Simulation summary

Ca2AsCl (space group P3m1) by DFT (PBEsol) (remark: doubtful) -> harmonic average of the effective mass of holes over crystal directions 0.992 m_e
In$_{3}$Ga$_{2}$As$_{5}$ (space group Cm), neutral point defect Ga$_{\mathrm{In}}$ (site 2 of 3), supercell of 30 atoms by HSE06 hybrid DFT -> calculated widest band gap in the vicinity of the Fermi level 0.411 eV, calculated E$_{LUMO}$ − E$_{HOMO}$ 0.411 eV
alpha-Ge by r2SCAN meta-GGA -> volume per atom 22.8 Å³/atom; vs experimental value: volume = 22.64 Å³/atom (298 K, diffraction)
B$_{3}$N$_{2}$As (space group Imm2), (100)-oriented surface, d$_{slab}$ = 5.7 Å by DFT (PBE) -> electron affinity (EA) 3.21 eV
Fe3PtPdNi (space group Pm) by BLYP -> magnetic moment per atom 1.59 Bohr magnetons per atom
Fe2CoCu (space group Pmmm), (110) surface, 8.3 Å film by DFT (PBE) -> work function 4.83 eV
HfPtSSe$_{3}$ (space group Cm), atomically thin sheet, 1-layer slab by HSEsol -> calculated min. direct gap 1.769 eV
Zn4Se2TeS (space group I-42m), (100) surface, 5.7 Å film by r2SCAN meta-GGA -> average distance from each atom to its closest neighbor 2.453 Å, slab thickness d between the centres of the outermost atoms 3.943 Å, separation of the closest pair of atoms 2.385 Å
CeOS (space group P3m1), neutral point defect V$_{\mathrm{Ce}}$ (4-fold site), supercell of 36 atoms by PBE0 -> calculated widest band gap in the vicinity of the Fermi level 1.758 eV, calculated E$_{LUMO}$ − E$_{HOMO}$ 1.758 eV
WGeSi (space group Cm) by r2SCAN+rVV10 -> electronic DOS in a window of about ±0.4 eV centered on the Fermi energy 0.147 states/eV per atom
Ti2SO (space group Imm2), (010) surface, 9.2 Å film by SevenNet-0 (machine-learned potential) -> surface formation energy 1.18 J m-2
CaCo$_{2}$As$_{2}$ (space group I4/mmm), (101)-oriented surface, d$_{slab}$ = 7.4 Å by DFT-LDA (remark: doubtful: it includes the strain energy of another functional's geometry) -> surface formation energy 1.29 J m-2
diamond cubic Si (space group Fd$\bar{3}$m), (111)-oriented surface, H-capped slab of thickness 6.3 Å by DFT (PBEsol) -> distance between the slab's top and bottom atomic planes, not counting H 3.862 Å, smallest separation between two non-hydrogen atoms 2.344 Å
WMoS$_{4}$ (space group P$\bar{6}$m2), neutral point defect Mo$_{\mathrm{i}}$, supercell of 24 atoms by vdW-DF2 (remark: doubtful) -> M$_{tot}$ per cell 0.000 Bohr magnetons, highest spin magnetic moment among all atomic sites 0.000 Bohr magnetons
In3AlN4 (space group P3m1) by DFT (PBEsol) -> volume per atom 14.1 Å³/atom
AlN (space group F-43m), (110) surface, 10.8 Å film by SevenNet-0 (machine-learned potential) -> surface formation energy 2.16 J m-2